Computed values

With PET-OMat-S (machine-learned potential), we obtain for Ir4 V3 W1 [Imm2] a V/N of 14.3 Å^3/atom.
With PET-OMat-S (machine-learned potential), we obtain for La4Y6Pd3Pt [P1] a V/N of 28.5 Å^3/atom.
Calculations on Ag1 Au7 Cu1 Sn2 [Cm] with r²SCAN yield a V/N of 18.7 Å^3/atom.
Calculations on Ag4SiGeTe6 [Cm] with r²SCAN yield a V/N of 30.9 Å^3/atom.
Calculations on O1 S2 Se3 Sn4 Te2 [Pm] with r²SCAN+rVV10 yield a V/N of 25.5 Å^3/atom.
Calculations on Co3 Fe12 Ni1 [Pm-3m] with GGA-PBEsol yield a V/N of 11.0 Å^3/atom.
With GGA-PBEsol, we obtain for Al2 Ga2 N1 P3 [Cm] a V/N of 18.0 Å^3/atom.
Calculations on Tl6Cd2BiSb [Pm] with r²SCAN yield a V/N of 29.0 Å^3/atom.
Calculations on Al1 Ga1 In3 N5 [Imm2] with GGA-PBEsol yield a V/N of 13.5 Å^3/atom.
Calculations on TiRhCu2 [I4/mmm] with GGA-PBEsol yield a V/N of 12.9 Å^3/atom.
With PET-OMat-S (machine-learned potential), we obtain for As2 Nb1 Te2 V1 [C2/c] a V/N of 20.2 Å^3/atom.
Calculations on Ga1 In5 Mg4 [P-1] with r²SCAN yield a V/N of 22.6 Å^3/atom.
Calculations on Cd6 S4 Se3 Sn2 Te1 [Fmm2] with GGA-PBEsol yield a V/N of 22.5 Å^3/atom.
With r²SCAN+rVV10, we obtain for Ge2 Sb1 Se3 [P2_1/m] a V/N of 25.9 Å^3/atom.
Calculations on Hf2 Pt1 S2 Se4 [Cm] with rev-vdW-DF2 yield a V/N of 23.0 Å^3/atom.
Calculations on Mo1 O8 V1 W2 [Cmmm] with r²SCAN yield a V/N of 11.0 Å^3/atom.
Calculations on Ba4Ru4As3P [I4mm] with r²SCAN+SOC yield a V/N of 28.8 Å^3/atom.
With PET-OMat-S (machine-learned potential), we obtain for Co4 Ge2 Hf3 Si2 [Immm] a V/N of 14.3 Å^3/atom.
With GGA-PBEsol, we obtain for La3 N3 Ni2 P2 [I4/mmm] a V/N of 15.1 Å^3/atom.
With MACE-MPA-0 (machine-learned potential), we obtain for Co2 Fe2 Mn1 [Fmmm] a V/N of 11.4 Å^3/atom.
With DFT-LDA, we obtain for Pd5Au3 [Cmmm] a V/N of 15.0 Å^3/atom.
With GGA-PBEsol, we obtain for Ba1 Cu1 La2 [P-3m1] a V/N of 35.9 Å^3/atom.
With rev-vdW-DF2, we obtain for S3 Se1 Sn1 W1 [C2/m] a V/N of 21.7 Å^3/atom.
With GGA-PBEsol, we obtain for Cu2 Pd1 Sn2 [P-6m2] a V/N of 17.7 Å^3/atom.
With GGA-PBEsol, we obtain for Ca5 Ga1 Zn4 [P4/mmm] a V/N of 23.6 Å^3/atom.
With SevenNet-l3i5 (machine-learned potential), we obtain for Ge1 Hf2 O8 Si1 [I-4m2] a V/N of 11.4 Å^3/atom.
Calculations on Cr1 Ru5 [P1] with MACE-MPA-0 (machine-learned potential) yield a V/N of 13.6 Å^3/atom.
Calculations on tetragonal BaTiO3 with HSE yield a V/N of 12.9 Å^3/atom. In experiments on it, the volume is 12.86 Å³/atom (diffraction).
With HSE, we obtain for Nb2 Ta2 W5 [Immm] a V/N of 16.6 Å^3/atom.
Calculations on Rh3 Ti2 Y1 [P4/mmm] with MACE-MPA-0 (machine-learned potential) yield a V/N of 16.8 Å^3/atom.
Calculations on Cs1 Se3 Te1 [P2_1/c] with r²SCAN+D3(BJ) yield a V/N of 33.9 Å^3/atom.
Calculations on Li2HfBr6 [P-31m] with rev-vdW-DF2 yield a V/N of 26.5 Å^3/atom.